Computed values

Formula  Symmetry  experimental value  Method  Average volume per atom [Å^3/atom]
CrFePd3Pt3  Amm2, No. 38  -  DFT (PBEsol)  14
Nb2AuC  R3m  -  PET-OMat-S (machine-learned potential)  15
MgYPd  P-62m, No. 189  -  r2SCAN+D3(BJ)-ATM  21
2H-LiNbS2  P63/mmc  volume = 15.49 Å³/atom (diffraction)  DFT (r2SCAN)  16
Y8O3N  C222, No. 21  -  SevenNet-0 (machine-learned potential)  20
PtNiZn3  C2/c  -  DFT (r2SCAN)  13
La3Cu  P4/mmm  -  DFT (r2SCAN)  31
L12 Pt3In  Pm-3m, No. 221  volume = 15.86 Å³/atom (diffraction)  MACE-MPA-0 (machine-learned potential)  17
CaRu2BSn2  P4/mmm, No. 123  -  DFT (PBEsol)  18
BaS3  Aea2  BaS3 (P21212): volume = 24.16 Å³/atom (diffraction)  DFT (r2SCAN)  29
Sc2Au3In  P-3m1, No. 164  -  PET-OMat-S (machine-learned potential)  20
radium telluride  Fm-3m, No. 225  -  SCAN+rVV10  47
CuAgTlAlS4  I-4, No. 82  -  DFT (r2SCAN)  22
Mg2GeSiO6  P21/c, No. 14  -  SevenNet-l3i5+D3(BJ) (machine-learned potential)  9
wurtzite mercuric telluride  -  HgTe (F-43m): volume = 33.70 Å³/atom (diffraction)  DFT (r2SCAN)  36
YZr3Cu2  P4mm, No. 99  -  r2SCAN+D3(BJ)  20